formula & symmetry & system & functional & result & measured \\
\hline
ferroelectric orthorhombic zirconium dioxide & - & - & PBE & volume 11.6 Å^3/atom & volume 11.28 Å³/atom (diffraction) \\
ordered YGaAl0.5In0.5N3 & P1 & +0.75% uniaxial strain along [001] & LDA & CBM effective mass 0.38 mₑ & - \\
Bi2O2Se & I4/mmm & at 1.5 GPa & HSE06@PBE & theoretical minimum direct band gap 2.174 eV & - \\
zinc-blende Sn0.5Ge0.5 & - & -3% biaxial strain in the (001) plane & LDA & D(E) averaged from about 0.2 eV below to about 0.2 eV above EF 0.022 states/eV per atom; E_strain 16.35 meV atom⁻¹; ⟨σ∥⟩ (tension positive) -3.341 GPa & - \\